HSE06 hybrid DFT predicts that RbBiO₃ (Cmcm, no. 63) has a total magnetic moment per atom of 0.00 μ_B/atom.

HSE06 hybrid DFT gives Er₂MoO₆ (P2/c, no. 13) (remark: 4f levels left out) a calculated band gap of 3.84 eV.

r2SCAN meta-GGA gives AuTiS₂ (P6₃/mmc, no. 194) a total magnetic moment per atom of 0.00 μ_B/atom.

DFT (PBEsol) predicts that the Zr₂N(221) surface (P4₂/mnm, no. 136) has a γ_surf of 2.33 J m⁻².

r2SCAN meta-GGA gives the (100) surface of purple plague (AuAl2) (Fm-3m) a γ_surf of 1.58 J m⁻².

r2SCAN+rVV10 gives LiCuAsP3 (Pc) a total magnetic moment per atom of 0.00 μ_B/atom.

r2SCAN+rVV10 predicts that Rb₆Ag₃O₂ (P321, no. 150) has a V/N of 30.1 Å³ per atom.

r2SCAN meta-GGA predicts that CaTa₂N₄ (C2/m, no. 12) (carriers: electrons, per-atom: 0.05) has a superconducting critical temperature Tc with 0.05 added electrons per atom in r2SCAN of 2.0 K, a r2SCAN-based critical temperature for superconductivity in anisotropic theory under n-type doping of 0.05 electrons per atom of 2.7 K, a r2SCAN λep at 0.05 e⁻/atom doping of 0.46 and an Allen-Dynes logarithmic average frequency ωln for n-type doping of 0.05 carriers per atom, calculated with r2SCAN of 26.3 meV.

r2SCAN+rVV10 predicts that Sr2PaP3 (C2/c) has a bulk modulus K of 68 GPa.

r2SCAN+rVV10 predicts that Li2W4O8I3Br7 (P-1) has a shear modulus of 17 GPa and an elastic modulus of 44 GPa.

As measured, ZrSiO4 (I41/amd) has a volume of 10.88 Å³/atom (diffraction). first-order quasi-harmonic phonons in HSE06 (with r2SCAN's k-mesh correction) predicts that ZrSiO₄ (I4₁/amd, no. 141) has a quasi-harmonic atomic volume at 300 K (HSE06) of 10.96 Å³ per atom and an absolute ratio of negative- to positive-Grüneisen mode contributions to thermal expansion at 300 K (HSE06) of 14 %.

r2SCAN meta-GGA gives the Ba₃Sc₄O₉(101̄7) surface (R3̄, no. 148) a γ_surf of 1.12 J m⁻².

r2SCAN meta-GGA gives Zr₄RhH₁₂ (Im3̄m, no. 229) a D_calc of 5.64 g cm⁻³, a cohesive energy (E_coh) of 3.55 eV atom⁻¹ and a DOS at the Fermi level of 0.181 per eV per atom.

r2SCAN+U gives Cu₂Ta₄O₁₁ (P2₁/c, no. 14) a V/N of 12.3 Å³ per atom.

r2SCAN+rVV10 gives CsNaGa2Sb8 (Pmn21) a total magnetic moment per atom of 0.00 μ_B/atom.

r2SCAN meta-GGA predicts that SmLu2Bi3 (P-3m1) has a bulk modulus K of 59 GPa.